hexagonal CrB (chromium monoboride) (space group P6_3/mmc); MACE-MPA-0 (machine-learned potential); atomic volume 9 Å^3/atom [expt.: CrB (Cmcm): volume 8.55 Å³/atom (diffraction)]
orthorhombic Pd2Cu7Sn3 (space group Imm2), cell parameters taken from Ni2Cu7Sn3; LDA; density of electronic states g(E) within roughly 0.4 eV on either side of the Fermi level 0.299 states/eV per atom
monoclinic MoIr3Co2 (space group C2/m); GGA-PBEsol; net magnetic moment μ 0.3 μ_B/atom
tetragonal TaRu, +1% biaxial strain parallel to (100), zero out-of-plane strain; TM; R at 589 nm 51.14 %; index of refraction at 589 nm 4.284; imaginary part of the refractive index at 589 nm 2.674; index of refraction at 193 nm 1.149; imaginary part of the refractive index at 193 nm 3.127
tetragonal Zr3MoC4 (space group I4/mmm); PET-OMAD-S (machine-learned potential); modulus of rigidity (Hill average) 154.0 GPa; Hill Young's modulus EH 380.4 GPa; C11 506.9 GPa; C12 109.8 GPa; C13 98.11 GPa; C33 525.6 GPa
orthorhombic AuBiOS (space group Cmme); GAM; formation energy per atom -0.5 eV atom⁻¹
triclinic HgZn2Cd2STe4 (space group P1); HSE; computed VBM–CBM gap 1.4 eV
rhombohedral RuInF6 (space group R-3m); GGA-PBEsol (remark: not the ground state); bulk modulus B0 14 GPa
Ba4AsI5 (space group Immm); MACE-MPA-0 (machine-learned potential); softest optical mode frequency at q = 0 (negative if unstable) 15.89 cm-1
monoclinic CdGePAs (space group Pc); HSE; computed VBM–CBM gap 1.1 eV
GaS (space group Fm-3m), on the lattice of GaSe; WC; density of electronic states g(E) within roughly 0.2 eV on either side of the Fermi level 0.508 states/eV per atom; average vF 7.448 10⁵ m/s
trigonal Nb2MoReSe8 (space group P3m1); r2SCAN+rVV10; atomic volume 21 Å^3/atom
tetragonal CdSn3O4 (space group I4mm); rVV10; formation energy per atom -1.3 eV atom⁻¹
orthorhombic Ce4Pt3GeIn2 (space group Amm2); GGA-PBEsol; modulus of rigidity (Hill average) 39.10 GPa; Hill Young's modulus EH 104.0 GPa; Poisson's ratio (Voigt–Reuss–Hill average) 0.330; polycrystalline longitudinal elastic wave velocity vl 3.793 km/s; transverse sound velocity vt of the polycrystalline aggregate 1.913 km/s; elastic Debye temperature θD 226.2 K
monoclinic Mg2Cd4Se4TeS (space group Cm); HSE; average electron effective mass 0.16 m₀
hexagonal NiGe (nickel germanide) (space group P6_3/mmc); GGA-PBEsol; R at 589 nm 57.84 %; index of refraction at 589 nm 2.565; imaginary part of the refractive index at 589 nm 3.410; index of refraction at 193 nm 1.217; imaginary part of the refractive index at 193 nm 2.323
tetragonal YFe2Al2 (space group I4/mmm); HSE (remark: doubtful: it relaxed to a cell whose proportions differ from the given one's by over 8%); computed VBM–CBM gap 0.0 eV
monoclinic Ba5Mg (space group C2/m); GGA-PBEsol; atomic volume 51 Å^3/atom
trigonal Mo2CrTaN4 (space group P-3m1); PBEsol+DMFT; largest screened d-shell local moment in the paramagnetic phase 1.308 μB; instantaneous d-shell moment (maximum over sites) 2.241 μB; quasiparticle mass renormalization 1.986
monoclinic ordered SnS1.5Se0.5 (space group C2/m), biaxially strained by -1% in the (001) plane; CHGNet 0.3.0+D3(BJ) (machine-learned potential); strain energy Es 0.616 meV per atom; mean biaxial stress (tension positive) -0.434 GPa
cubic Sr2AlSbO6 (space group Fm-3m); GGA-PBEsol; atomic volume 12 Å^3/atom
rhombohedral Sc4Tl4Te7Se (space group R3m); GGA-PBEsol; formation energy per atom -0.9 eV atom⁻¹
tetragonal NbWCo8 (space group P4/m); GGA-PBEsol; atomic volume 11 Å^3/atom
ScHSSe (space group Cmc21), +2% biaxial strain in the (010) plane; r2SCAN+D3(BJ); a-axis lattice constant 3.890 Å; lattice constant b 17.50 Å; c 5.175 Å; volumetric mass density 2.960 g/cm³; average nearest-neighbor distance 2.028 Å; smallest first-neighbour distance of sulfur 2.586 Å
tetragonal Sr2Zn4GeSi3 (space group P-4m2), biaxially strained by -1% in the (001) plane; PET-MAD-S 1.6 (machine-learned potential); atomic volume 19 Å^3/atom
CuPtAgAl (space group F-43m); GGA-PBEsol (remark: doubtful: the cell is unstable against strain in DFT); C11 144.1 GPa; C12 180.2 GPa; C44 57.91 GPa
orthorhombic Pt6Ag2Zn (space group Fmmm), biaxially strained by +1.2% in the (001) plane; r²SCAN; atomic volume 16 Å^3/atom
tetragonal In2AlSb3 (space group I4/mmm); MACE-MPA-0 (machine-learned potential); atomic volume 27 Å^3/atom
YScSe (space group P4/nmm); OFR2; density of electronic states g(E) within roughly 0.2 eV on either side of the Fermi level 0.808 states/eV per atom
K2PbHfSe4 (space group P2/m); r²SCAN; computed VBM–CBM gap 0.8 eV
orthorhombic HfSe2 (hafnium diselenide) (space group Pnma); rev-vdW-DF2; formation energy per atom -1.1 eV atom⁻¹
monoclinic Na2LaBiSe4 (space group P2/m); r2SCAN-L; atomic volume 27 Å^3/atom